DFT results

| formula | symmetry | method | mean atomic volume [Å³ per atom] | experiment |
|---|---|---|---|---|
| KMgSb | P4/nmm | r2SCAN+rVV10 | 31.4 | volume 31.65 Å³/atom (diffraction) |